DFT results

Calculations on Pd3Ni3Ag2AuSn6 (R3) (+1% biaxial strain in the (10-10) plane) with r²SCAN+SOC yield a density of states within about 0.4 eV of the Fermi energy of 0.338 states/eV per atom. With HSE, we obtain for BaSr2CaMg4Co4Sn8 (I4/mmm) (on the lattice of BaSr2CaMg4Co4Ga8) a calculated Eg of 0.00 eV. Calculations on MgV2O2F8 (C2/m) with HSE06+D3 yield a calculated min. direct gap of 5.491 eV. As measured, unstrained SnGa5La3O14 (P321) has a volume of 13.19 Å³/atom (diffraction). With GGA-PBEsol, we obtain for SnGa₅La₃O₁₄ (P321, #150) ((0001) biaxial strain, ε = -2%) a volume of 12.9 Å³ per atom. With r²SCAN, we obtain for CuAuSn8 (C222) (+0.8% biaxial strain in the (010) plane) (remark: doubtful) a density of states within about 0.2 eV of the Fermi energy of 0.431 states/eV per atom. With r²SCAN, we obtain for Pt₃Cr (P6₃/mmc, #194) (at the lattice parameters of CrCo₃) a density of states within about 0.2 eV of the Fermi energy of 1.083 states/eV per atom. Calculations on Co₂TiSi₆ (P3̄m1, #164) with GGA-PBEsol yield a density of states within about 0.2 eV of the Fermi energy of 0.355 states/eV per atom. Calculations on Ga₃IrHf₂ (R3̄m, #166) with r²SCAN yield a density of states within about 0.2 eV of the Fermi energy of 0.459 states/eV per atom.